Calculated properties

CuZr intermetallic [Cm, #8] (-3% [001] uniaxial strain) was studied in DFT-r2SCAN, where its volume equals 17 Å³ per atom.
Within SevenNet-l3i5 (machine-learned potential), Cd5CuO6 (cadmium copper oxide) [P31m, #157] is found to have a shear modulus (Hill average) of 16.11 GPa, a Young's modulus (Hill average) of 45.77 GPa, an elastic constant C11 of 124.5 GPa, an elastic constant C12 of 94.92 GPa, an elastic constant C13 of 82.24 GPa and an elastic constant C33 of 107.3 GPa.
Within HSE06+D3, C4H5ClN2O4 [P2_1/c, #14] (pressure: 1.5 GPa) (remark: doubtful) is found to have a hole mass (harmonic mean over directions) of 6.864 m_e.
Within PET-OMat-S (machine-learned potential), Zr15Ru [Pm-3m] is found to have a lowest optical phonon at the zone centre (negative if imaginary) of -56.59 cm⁻¹.
Within r²SCAN+rVV10, W2MoTe6 (tungsten molybdenum telluride) [P-6m2, #187] is found to have a volume of 27 Å³ per atom.
LiHSe [Cc, #9] was studied in PET-OMAD-S (machine-learned potential), where its volume equals 17 Å³ per atom.
LaSb (lanthanum antimonide) [F-43m, #216] was studied in rSCAN (remark: doubtful: it includes the strain energy of another functional's geometry), where its energy of formation equals -1.0 eV per atom. As measured, LaSb (Fm-3m) has a formation enthalpy of -261.1 kJ/mol (300 K, direct-reaction isoperibol calorimetry).
Ta3Mo4 intermetallic [R3m, #160] was studied in DFT-PBEsol, where its energy of formation equals -0.1 eV per atom.
Within DFT (LDA), RbKNaSb [P-3m1] is found to have a mean electron mass of 0.12 electron masses.
Pt6InAl intermetallic [P4/mmm, #123] was studied in DFT-r2SCAN, where its energy of formation equals -0.6 eV per atom.
Ta5AlC2 (tantalum aluminum carbide) [P-6m2, #187] was studied in PET-OMAD-S (machine-learned potential) (remark: without LO-TO splitting), where its top optical phonon equals 679 cm⁻¹.
AgAlS2 (silver aluminum sulfide) [P-4m2, #115] was studied in DFT-PBEsol, where its volume equals 21 Å³ per atom. When AgAlS2 (P3m1) is measured, the volume is 18.14 Å³/atom (diffraction).
Within DFT-PBEsol, TaAl2PO8 [Cmmm, #65] (pressure: 6 GPa) is found to have a hole mass (harmonic mean over directions) of 1.779 m_e.
Within DFT-PBEsol, BaCF [C2/m] (+4.5% shear strain between [100] and [010]) is found to have a mean electron mass of 0.89 electron masses.
Within PET-OMAD-S (machine-learned potential), MoTa2Si2C5 [P3m1, #156] (P3m1 chemical order, 0% hetero-pairs) is found to have an energy of formation of 0.1 eV per atom.
TlOI [Pmmn, #59] was studied in r²SCAN+D3(BJ), where its shear modulus (Hill average) equals 13.24 GPa, its Young's modulus (Hill average) equals 34.78 GPa and its Poisson's ratio (Hill average) equals 0.314.
Sb2Ga2S5Se [C2] was studied in DFT-r2SCAN, where its density equals 3.980 g/cm³, its mean distance to the nearest neighbour equals 2.342 Å, its lattice constant b equals 6.555 Å, its lattice constant c equals 8.741 Å, its β of the conventional cell equals 125.0 ° and its mean distance from the Sb site to its 6 nearest neighbours equals 2.946 Å.
Within LDA+U, UCs2O2Cl4 [C2/m, #12] (biaxially strained by +1.5% in the (001) plane) (remark: doubtful) is found to have a mean electron mass of 8.35 electron masses.
ScAu6Zn intermetallic [Cm, #8] was studied in DFT-PBEsol, where its energy of formation equals -0.3 eV per atom.
Ba3MgTa2Se9 [P-3m1] was studied in TASK, where its hole mass (harmonic mean over directions) equals 0.531 m_e.
Ti4GaAlN2 (titanium gallium aluminum nitride) [P-6m2, #187] was studied in OFR2, where its energy of formation equals -1.3 eV per atom.
ScIn2Ga2N5 [R3m] was studied in PET-OMat-S (machine-learned potential) (remark: without LO-TO splitting), where its top optical phonon equals 648 cm⁻¹.
Within vdW-DF-cx, Hf4Fe3Zn intermetallic [P4/mmm, #123] is found to have a volume of 16 Å³ per atom.
Ag5Zn3 intermetallic [P2/m, #10] was studied in HSE03, where its volume equals 17 Å³ per atom.
Hf2VSe4Te2 [C2/m] (at 6 GPa) was studied in DFT (LDA), where its net moment equals 0.2 μB per atom.
Within DFT-PBEsol, Pd6S [R-3m] is found to have a bulk modulus of 185 GPa.
Ca3PBrCl2 [P4/mmm] was studied in DFT-r2SCAN, where its shear modulus (Hill average) equals 28.79 GPa, its Young's modulus (Hill average) equals 70.47 GPa, its elastic constant C11 equals 98.28 GPa, its elastic constant C12 equals 12.43 GPa and its elastic constant C13 equals 14.23 GPa.
BaPd3Ni2 intermetallic [P6/mmm, #191] was studied in DFT-PBEsol (remark: without LO-TO splitting), where its top optical phonon equals 265 cm⁻¹.
MoW2SiC4 [P3m1, #156] (P3m1 chemical order, 30% hetero-pairs) was studied in LAK (remark: doubtful: it includes the strain energy of another functional's geometry), where its energy of formation equals 0.4 eV per atom.
MnPtNi2 intermetallic [P4/mmm, #123] was studied in DFT-PBEsol, where its density of states within about 0.2 eV of the Fermi level equals 1.064 states/eV per atom, its mean Fermi velocity equals 2.737 10⁵ m/s, its spin polarisation near the Fermi level equals 16.87 %, its largest spin moment on one atom equals 3.276 μB, its magnetocrystalline anisotropy (positive for an easy axis) equals 0.603 meV/atom and its magnetocrystalline anisotropy per volume (positive for an easy axis) equals 7.986 MJ/m³.
Within DFT-r2SCAN, BaTiO3 (barium titanium oxide) [I4/m, #87] is found to have a mean electron mass of 3.78 electron masses. In the lab, BaTiO3 (P4mm) shows an electron mass of 6.5 m_e.
Within DFT-r2SCAN, B2 ZnYb [Pm-3m, #221] is found to have a density of 8.881 g/cm³.